Calculated properties

With HSE, we obtain for wolframite-type MgMoO4 (P2/c) a calculated minimum direct band gap of 3.95 eV. Experiment gives MgMoO4 (C2/m) an optical gap of 4.97 eV (the energy at which the edge's Urbach tails converge, from 100 to 500 K, by optical absorption, on a single crystal).
With HSE, we obtain for O2Se (Pmc2_1) a calculated minimum direct band gap of 4.91 eV.
With HSE, we obtain for AlPS4 (P-42c) a calculated minimum direct band gap of 4.14 eV.
With HSE, we obtain for Al4C3 (Fd-3m) a calculated minimum direct band gap of 1.89 eV, a volumetric mass density of 3.07 g/cm^3 and a decomposition energy ΔEd (compound minus competing phases) of -175 meV atom⁻¹. Experiment gives Al4C3 (D71, R-3m) a density of 2.95 g/cm³.
Calculations on O6PbTeTi (P312) with HSE yield a calculated minimum direct band gap of 2.78 eV.
With HSE, we obtain for BaAgSeF (P4/nmm) a calculated minimum direct band gap of 2.33 eV.
Calculations on NiSe2Zr (P3m1) with r²SCAN yield a calculated minimum direct band gap of 1.11 eV.
Calculations on Bi2PbPo4 (R-3m) with HSE yield a calculated minimum direct band gap of 0.25 eV.
Calculations on NiCrF6 (R-3) with r2SCAN+U yield a calculated minimum direct band gap of 1.12 eV.
With r²SCAN, we obtain for Br3ClCuLi3 (P3m1) a calculated minimum direct band gap of 2.08 eV.
With HSE, we obtain for Ag2S (Cmcm) a calculated minimum direct band gap of 1.89 eV and a volumetric mass density of 6.13 g/cm^3. Measurements on Ag2S (acanthite, P21/c) find a density of 7.2 g/cm³ (printed as specific gravity). Measurements on Ag2S (α, P21/c) find a band gap of 0.9 eV (bulk, approximate value).
With HSE, we obtain for AlCl6Sc (R3) a calculated minimum direct band gap of 5.40 eV.
With HSE, we obtain for P3S3Zn (P-1) a calculated minimum direct band gap of 1.69 eV.
With r²SCAN, we obtain for BiF6K (R-3) a calculated minimum direct band gap of 3.84 eV.
Calculations on Cu2GeS3 (Cmc2_1) with HSE yield a calculated minimum direct band gap of 1.50 eV. In the lab, Cu2GeS3 (Cc) shows a band gap of 1.59 eV (exciton photoluminescence).
Calculations on AuI4NaO12 (P1) with HSE yield a calculated minimum direct band gap of 3.63 eV. Measurements on it find a band gap of 2.6 eV.
Calculations on P2S6Sn (R3) with HSE yield a calculated minimum direct band gap of 2.52 eV, a volumetric mass density of 2.64 g/cm^3 and a decomposition energy ΔEd (compound minus competing phases) of -27 meV atom⁻¹.
Calculations on AsBaIr2P (P3_1) with HSE yield a calculated minimum direct band gap of 0.41 eV.
Calculations on F3Mg3N (Pm-3m) with HSE yield a calculated minimum direct band gap of 5.36 eV.
Calculations on FO2V (P2_1) with HSE yield a calculated minimum direct band gap of 2.92 eV.
With HSE, we obtain for AsO4Tl3 (Imm2) a calculated minimum direct band gap of 3.42 eV and a calculated energy gap including spin-orbit interaction of 3.10 eV.
With HSE, we obtain for As2Xe (P6_3/mmc) a calculated minimum direct band gap of 1.72 eV.
With r2SCAN+rVV10, we obtain for In2Te4Zn (P-42m) a calculated minimum direct band gap of 1.18 eV. Experiment gives In2Te4Zn (I-4) a smallest direct gap of 1.87 eV (reflectivity).
Calculations on cubic NSc with HSE yield a calculated minimum direct band gap of 2.01 eV. When it is measured, the smallest direct gap is 2.1 eV (rock-salt).
With HSE, we obtain for ordered BiI0.5Cl0.5 (Cm) a calculated minimum direct band gap of 0.83 eV.
Calculations on F2S8Sn (P1) with HSE yield a calculated minimum direct band gap of 3.24 eV.
With HSE, we obtain for OPb (P4/nmm) a calculated minimum direct band gap of 2.82 eV, a volumetric mass density of 8.32 g/cm^3 and a decomposition energy ΔEd (compound minus competing phases) of -172 meV atom⁻¹. Measurements on it find a smallest direct gap of 2.84 eV (300 K, optical absorption) and a density of 9.13 g/cm³ (α).
Calculations on Bi2Mg2Pb (P-3m1) with HSE yield a calculated minimum direct band gap of 0.66 eV.
Calculations on MgTe (P4/nmm) with HSE06+D3 yield a calculated minimum direct band gap of 1.82 eV, a volumetric mass density of 4.64 g/cm^3 and a decomposition energy ΔEd (compound minus competing phases) of 131 meV atom⁻¹. Experimentally, MgTe (F-43m) has a band gap of 3.5 eV (quoted in the Experimental column of Table 1). Experimentally, MgTe (wurtzite, P63mc) has a density of 3.85 g/cm³.
With r2SCAN+rVV10, we obtain for F2GeLa2 (P-3m1) a calculated minimum direct band gap of 0.61 eV.
With r2SCAN+rVV10, we obtain for CsHgLiS2 (P3m1) a calculated minimum direct band gap of 1.11 eV.
With HSE06+D3, we obtain for LiMgGa3As4 (P-43m) a calculated minimum direct band gap of 1.33 eV and a volumetric mass density of 4.74 g/cm^3.